[DFT-r2SCAN] orthorhombic SrZn2In5 [No. 71]: average volume per atom = 24.9 A^3/atom
[r²SCAN+U] CaCoPoO5 [C2/c]: average volume per atom = 14.0 A^3/atom
[DFT-r2SCAN] cubic ZrTi3N [No. 221]: average volume per atom = 15.2 A^3/atom
[DFT-r2SCAN] Rb3AcU2O9 [P-3m1]: average volume per atom = 17.6 A^3/atom
[DFT-r2SCAN] cubic Ag6MnGeS8 [No. 216]: average volume per atom = 22.0 A^3/atom
[DFT-r2SCAN] trigonal CaAgIrF6 [No. 163]: average volume per atom = 15.1 A^3/atom
[r²SCAN+rVV10] monoclinic C13H16O2 [No. 4]: average volume per atom = 8.2 A^3/atom
[r²SCAN+U] trigonal PbCoPtO6 [No. 163]: average volume per atom = 11.3 A^3/atom
[DFT-r2SCAN] trigonal CrCm6Si2S14 [No. 143]: average volume per atom = 21.6 A^3/atom
[DFT-r2SCAN] ZrCu4Ag [F-43m]: average volume per atom = 13.9 A^3/atom
[r²SCAN+rVV10] C5H8N2O5 [P-1]: average volume per atom = 8.4 A^3/atom; vs measured: volume = 8.94 Å³/atom (294 K, diffraction)
[r²SCAN+rVV10] C10H8Au2Br6N2 [C2/c]: average volume per atom = 15.6 A^3/atom
[DFT-r2SCAN] rhombohedral Ni2RuPdAl4 [No. 166]: average volume per atom = 12.8 A^3/atom
[DFT-r2SCAN] Ca10(AsO4)6S [P-3]: average volume per atom = 13.9 A^3/atom
[DFT-r2SCAN] monoclinic Ti3Ni2Ir2 [No. 12]: average volume per atom = 13.8 A^3/atom
[r²SCAN+rVV10] orthorhombic NdSb2 (neodymium diantimonide) [No. 64]: average volume per atom = 29.3 A^3/atom